First-principles data

| compound | symmetry | case | theory | remark | result | measured |
|---|---|---|---|---|---|---|
| tetragonal Mn2Sb | P4/nmm | -1.5% uniaxial strain along [001] | GGA-PBE | - | volume per atom 16.3 Å^3/atom | unstrained Mn2Sb (P4/nmm): volume 18.17 Å³/atom (diffraction) |
| YGaN2 | R-3m | - | revPBE | - | electron effective mass 0.17 mₑ | - |
| monoclinic ordered GeS0.5Se0.5 | P21/m, #11 | +3.6% equibiaxial strain in (001) | HSE06@PBE | - | calculated lowest direct bandgap 1.726 eV | unstrained GeS0.5Se0.5 (alloy, Pnma): smallest direct gap 1.38 eV (polarised absorption and photoreflectance) |
| rhombohedral Ta3Ni4 | R-3, #148 | - | EAM (force field) | - | bulk modulus K 197 GPa | - |
| Hg5STe4 | I4/mmm | - | revTPSS | - | electronic density of states near the Fermi level (within about 0.2 eV) 0.573 states/eV per atom | - |
| rhombohedral Ru4CSi3 | R3, #146 | - | RPBE | - | volume per atom 13.0 Å^3/atom | - |
| Al2PAs | R3m | - | GGA-PBEsol | - | volume per atom 21.7 Å^3/atom | - |
| monoclinic GaAlSe3 | Cm, #8 | - | GGA-PBE | - | enthalpy of formation -0.62 eV atom⁻¹ | - |
| rhombohedral LaAgO2 | R-3m, #166 | -1% strain applied along the [0001] axis | GGA-PBEsol | - | mean ε_trans 0.339 % | - |
| monoclinic CdHgZn2S4 | Cm, #8 | - | PBE0@PBE | - | calculated band gap 2.54 eV | - |
| HfTa3Se8 | I-42m | - | MACE-MPA-0 (machine-learned potential) | - | lowest zone-center optical phonon frequency (negative if imaginary) -31.35 cm-1 | - |
| monoclinic Ni3Cu3Sn2 | Pm, #6 | -2% strain applied along the [100] axis | LDA | - | electronic density of states near the Fermi level (within about 0.2 eV) 0.449 states/eV per atom; energy relative to the unstrained structure 1.206 meV/atom; tension-positive uniaxial stress -1.420 GPa | - |
| orthorhombic WPtSi | Amm2, #38 | - | r²SCAN | - | electronic density of states near the Fermi level (within about 0.4 eV) 0.518 states/eV per atom | - |
| Sr2ZrGeO6 | Fm-3m | - | r²SCAN | - | enthalpy of formation -3.10 eV atom⁻¹ | - |
| Ir2Ni2SiGe3 | Pm | - | r²SCAN | doubtful: it includes the strain energy of another functional's geometry | enthalpy of formation -0.40 eV atom⁻¹ | - |
| Sc3InYN5 | I4mm | - | PET-OMAD-S (machine-learned potential) | - | elastic constant C44 128.7 GPa | - |